DFT results

Task: estimate the PBEsol result for Ba4P2FCl in C2/m (+0.5% isotropic strain within the (010) plane).
Answer: unit-cell parameter a 14.43 Å, unit-cell edge length b 4.526 Å, c lattice constant 7.926 Å, density 4.344 g cm⁻³, average nearest-neighbor distance 3.139 Å and shortest bond length from Ba to its first coordination sphere 3.120 Å

Task: estimate the PBE+D3(BJ) result for WMoS3Te in P3m1 (-3% isotropic strain within the (0001) plane).
Answer: unit-cell parameter a 3.133 Å, c lattice constant 12.66 Å, density 7.771 g cm⁻³, average nearest-neighbor distance 2.443 Å, shortest bond length from Mo to its first coordination sphere 2.376 Å and longest center-to-vertex distance in the Mo coordination polyhedron 2.697 Å

Task: estimate the PBE result for In3Ga5N4As4 in P3m1.
Answer: unit-cell parameter a 3.752 Å, c lattice constant 25.13 Å, density 5.684 g cm⁻³, average nearest-neighbor distance 2.232 Å, shortest bond length from In to its first coordination sphere 2.169 Å and longest center-to-vertex distance in the In coordination polyhedron 2.617 Å

Q: What does r2SCAN+rVV10 give for B2NP in P-6m2?
A: The unit-cell parameter a is 2.910 Å, the c lattice constant is 6.788 Å, the density is 2.222 g cm⁻³ and the average nearest-neighbor distance is 1.680 Å.

Experimentally, GdN (Fm-3m) has a = 4.999 Å and a density of 9.1 g/cm³ (cubic, 298 K).
Task: estimate the PBEsol result for GdN in Fm-3m.
Answer: unit-cell parameter a 4.925 Å, density 9.524 g cm⁻³, average nearest-neighbor distance 2.462 Å, shortest bond length from N to its first coordination sphere 2.462 Å and longest center-to-vertex distance in the N coordination polyhedron 2.462 Å

As measured, unstrained Pd4Se (P-421c) has a density of 10.74 g/cm³ (pycnometry). As measured, unstrained Pd4Se (tetragonal, P-421c) has a = 5.232, c = 5.647 Å.
Q: What does r²SCAN give for Pd4Se in P-42_1c (+0.5% isotropic strain within the (001) plane)?
A: The unit-cell parameter a is 5.304 Å, the c lattice constant is 5.658 Å, the density is 10.53 g cm⁻³, the average nearest-neighbor distance is 2.479 Å, the shortest bond length from Pd to its first coordination sphere is 2.479 Å and the longest center-to-vertex distance in the Pd coordination polyhedron is 3.163 Å.

Experimentally, HgS (P3221) has a = 4.15, c = 9.51 Å (cinnabar).
Task: estimate the PBE+D3(BJ) result for cinnabar (HgS) in P3_221 (remark: doubtful).
Answer: unit-cell parameter a 4.165 Å

Task: estimate the PBE result for AuAlSb4O12 in P2/m (-1.6% isotropic strain within the (010) plane).
Answer: unit-cell parameter a 4.499 Å, unit-cell edge length b 9.484 Å, c lattice constant 5.163 Å, density 6.807 g cm⁻³, average nearest-neighbor distance 2.021 Å and shortest bond length from O to its first coordination sphere 1.962 Å

Task: estimate the PBEsol result for Au6SnGe in Pmm2.
Answer: unit-cell parameter a 4.843 Å, unit-cell edge length b 5.900 Å, c lattice constant 5.001 Å, density 15.96 g cm⁻³, average nearest-neighbor distance 2.867 Å and shortest bond length from Sn to its first coordination sphere 2.907 Å

Measurements on unstrained Si3N4 (β, P63/m) find a = 7.608, c = 2.911 Å and a density of 3.19 g/cm³ (theoretical pore-free density).
Task: estimate the PBE result for beta-Si3N4 (+2% isotropic strain within the (0001) plane).
Answer: unit-cell parameter a 7.814 Å, c lattice constant 2.905 Å, density 3.033 g cm⁻³, average nearest-neighbor distance 1.759 Å, shortest bond length from Si to its first coordination sphere 1.758 Å and longest center-to-vertex distance in the Si coordination polyhedron 1.773 Å

Task: estimate the PBE result for CaHgGeSe3 in P-6.
Answer: unit-cell parameter a 7.134 Å, c lattice constant 4.434 Å, density 4.675 g cm⁻³ and average nearest-neighbor distance 2.646 Å

Task: estimate the PBE+U result for Sr5Mn4CO13 in Pm.
Answer: unit-cell parameter a 8.947 Å, unit-cell edge length b 3.818 Å, c lattice constant 8.968 Å and conventional-cell β 90.30 °

Q: What does PBEsol give for MgZnO2 in Pmmn (-2% isotropic strain within the (010) plane)?
A: The unit-cell parameter a is 2.948 Å, the unit-cell edge length b is 4.322 Å, the c lattice constant is 5.867 Å, the density is 5.405 g cm⁻³, the average nearest-neighbor distance is 2.069 Å and the shortest bond length from Zn to its first coordination sphere is 2.099 Å.

Experiment gives V2O5 (orthorhombic, Pmmn) at ambient pressure a density of 3.371 g/cm³ (293 K, calculated from X-ray cell).
Q: What does PBE give for V2O5 in I4/mmm (at p = 5 GPa)?
A: The unit-cell parameter a is 4.950 Å, the c lattice constant is 8.586 Å, the density is 2.872 g cm⁻³, the average nearest-neighbor distance is 1.771 Å and the minimum nearest-neighbour distance for V is 1.734 Å.

Q: What does r²SCAN give for TiV2NbO8 in Cmmm?
A: The unit-cell parameter a is 6.522 Å, the unit-cell edge length b is 6.548 Å, the c lattice constant is 5.919 Å, the density is 4.870 g cm⁻³ and the average nearest-neighbor distance is 1.953 Å.

Q: What does PBEsol give for CoNi2Cu2 in R3m (-1% biaxial strain in the (0001) plane)?
A: The unit-cell parameter a is 2.442 Å, the c lattice constant is 30.69 Å, the density is 9.534 g cm⁻³, the average nearest-neighbor distance is 2.433 Å, the shortest bond length from Cu to its first coordination sphere is 2.442 Å and the longest center-to-vertex distance in the Cu coordination polyhedron is 2.521 Å.

In the lab, GeSe (orthorhombic alpha-GeSe, Pnma) shows a = 10.833, b = 3.836, c = 4.395 Å (single crystal, 250.7 K, Pnma setting, single-crystal XRD, on the paper's own axes). In the lab, unstrained GeSe (Pnma) shows a density of 5.6 g/cm³.
Task: estimate the rVV10 result for α-GeSe in Pnma (-2% biaxial strain in the (100) plane).
Answer: unit-cell parameter a 11.41 Å, unit-cell edge length b 3.872 Å, c lattice constant 4.395 Å, density 5.185 g cm⁻³, average nearest-neighbor distance 2.619 Å and shortest bond length from Ge to its first coordination sphere 2.619 Å

Q: What does r²SCAN give for Ba2Sn2O5Te in I422 (at 2 GPa)?
A: The unit-cell parameter a is 6.075 Å, the c lattice constant is 9.482 Å, the density is 6.830 g cm⁻³ and the average nearest-neighbor distance is 2.370 Å.

Task: estimate the PBE result for HfZrC2 in R-3m.
Answer: unit-cell parameter a 3.309 Å, c lattice constant 16.20 Å, density 9.525 g cm⁻³, average nearest-neighbor distance 2.334 Å, shortest bond length from Zr to its first coordination sphere 2.351 Å and longest center-to-vertex distance in the Zr coordination polyhedron 2.351 Å

Task: estimate the r²SCAN result for As3N5 in Imm2.
Answer: unit-cell parameter a 2.840 Å, unit-cell edge length b 13.72 Å, c lattice constant 4.664 Å, density 5.385 g cm⁻³, average nearest-neighbor distance 1.811 Å and shortest bond length from As to its first coordination sphere 1.747 Å

Q: What does PBEsol give for ZnIn2O4 in Pnma (at p = 4.5 GPa)?
A: The unit-cell parameter a is 10.41 Å, the unit-cell edge length b is 3.246 Å, the c lattice constant is 10.26 Å, the density is 6.880 g cm⁻³, the average nearest-neighbor distance is 1.989 Å and the shortest bond length from O to its first coordination sphere is 1.856 Å.

Q: What does rev-vdW-DF2 give for Hf4SSe7 in P3m1 (+1% isotropic strain within the (0001) plane)?
A: The unit-cell parameter a is 3.770 Å, the density is 7.140 g cm⁻³, the average nearest-neighbor distance is 2.665 Å, the shortest bond length from S to its first coordination sphere is 2.566 Å, the longest center-to-vertex distance in the S coordination polyhedron is 2.566 Å and the (0001) out-of-plane strain is -0.376 %.

Task: estimate the PBE+D3(BJ) result for WMoS3Se in P3m1 (-1.5% isotropic strain within the (0001) plane).
Answer: unit-cell parameter a 3.134 Å, c lattice constant 12.31 Å, density 7.218 g cm⁻³, average nearest-neighbor distance 2.417 Å, shortest bond length from S to its first coordination sphere 2.396 Å and longest center-to-vertex distance in the S coordination polyhedron 2.397 Å

Q: What does rev-vdW-DF2 give for Ge2SbGaTe5 in P3m1?
A: The unit-cell parameter a is 4.194 Å, the c lattice constant is 16.71 Å, the density is 6.359 g cm⁻³ and the average nearest-neighbor distance is 2.926 Å.